DFT results

Ru5Co7 (P-6m2) by HSE06 (remark: doubtful: the cell isn't fully relaxed) => enthalpy of formation 0.07 eV atom⁻¹
ordered TiV2Mo0.5W0.5Si2 (No. 8) by HSE06 => enthalpy of formation -0.30 eV atom⁻¹
SrSbO3 (No. 146) by PBEsol => enthalpy of formation -2.11 eV atom⁻¹
IrNiCuAl (No. 216) by rVV10 (remark: doubtful: it includes the strain energy of another functional's geometry) => enthalpy of formation -0.36 eV atom⁻¹
InGaAl4P2Sb4 (No. 8) by PET-OMat-S+D3(BJ) (machine-learned potential) => enthalpy of formation -0.17 eV atom⁻¹
Mg3RhPt2 (No. 164) by PBEsol => enthalpy of formation -0.70 eV atom⁻¹
Ti2Ni-type Hf2Rh by vdW-DF3-opt2 (remark: doubtful: it includes the strain energy of another functional's geometry) => enthalpy of formation -0.60 eV atom⁻¹ [measured: formation enthalpy = -201 kJ/mol, or -0.693 eV per atom (give or take 0.016)]
ordered Sr1.5Ca1.5Sn5 (No. 5) by SCAN+rVV10 (remark: doubtful: it includes the strain energy of another functional's geometry) => enthalpy of formation -0.64 eV atom⁻¹
Ba2AuIn4Ge3 (No. 115) by r2SCAN+SOC => enthalpy of formation -0.45 eV atom⁻¹
Ba2SrGe6 (No. 71) by PBEsol => enthalpy of formation -0.46 eV atom⁻¹
PtNi2Si3 (No. 160) by MS0 (remark: doubtful: it includes the strain energy of another functional's geometry) => enthalpy of formation -0.26 eV atom⁻¹
Rh4InSe8 (No. 216) by r2SCAN+D3(BJ)-ATM => enthalpy of formation -0.52 eV atom⁻¹
NbCoAl (No. 62) by PET-OMat-S (machine-learned potential) => enthalpy of formation -0.35 eV atom⁻¹
NbW3Co2Ni2Ge4 (No. 6) by rMS-RPBEl (remark: doubtful: it includes the strain energy of another functional's geometry) => enthalpy of formation -0.17 eV atom⁻¹
CaYZn4 (No. 71) by PET-OMat-S (machine-learned potential) => enthalpy of formation -0.34 eV atom⁻¹
ordered CaPtSi0.75Ge0.25 (No. 146) by SevenNet-l3i5 (machine-learned potential) => enthalpy of formation -0.96 eV atom⁻¹
Ti4C3S (No. 194) by r2SCAN+D3(BJ) => enthalpy of formation -1.29 eV atom⁻¹
SiSbTe3 (No. 148) by SevenNet-l3i5+D3(BJ) (machine-learned potential) => enthalpy of formation -0.11 eV atom⁻¹
Sc2BiSbTe6 (No. 6) by r2SCAN+D3(BJ) => enthalpy of formation -0.81 eV atom⁻¹
β-Co2P2O7 by r2SCAN+rVV10 (remark: doubtful: it includes the strain energy of another functional's geometry) => enthalpy of formation -2.02 eV atom⁻¹
ordered RbMg0.5Cd0.5F3 (No. 225) by BEEF-vdW (remark: doubtful: it includes the strain energy of another functional's geometry) => enthalpy of formation -2.99 eV atom⁻¹
ordered Na0.125Li0.875O (No. 44) by PBEsol => enthalpy of formation -1.38 eV atom⁻¹
NbNi2 (P63/mmc) by PBEsol => enthalpy of formation -0.23 eV atom⁻¹
BiSbSi2O7 (No. 5) by HSE06 => enthalpy of formation -2.12 eV atom⁻¹
Ta6Nb5 (No. 12) by r²SCAN => enthalpy of formation 0.00 eV atom⁻¹
BaInGaO4 (Imma) by PBEsol+D3 (remark: doubtful: it includes the strain energy of another functional's geometry) => enthalpy of formation -2.16 eV atom⁻¹
Ba2SrLu4O9 (No. 155) by HSE06 => enthalpy of formation -3.31 eV atom⁻¹
Pb3SrO4 (No. 65) by r²SCAN => enthalpy of formation -1.52 eV atom⁻¹
Pb8S5Se3 (Cm) by r2SCAN+rVV10 => enthalpy of formation -0.71 eV atom⁻¹
Zn2NI (No. 62) by r²SCAN => enthalpy of formation -0.40 eV atom⁻¹
Ti4FeZn (No. 123) by MS0 (remark: doubtful: it includes the strain energy of another functional's geometry) => enthalpy of formation -0.25 eV atom⁻¹
CaSn2Ge2O9 (No. 5) by PBEsol => enthalpy of formation -1.86 eV atom⁻¹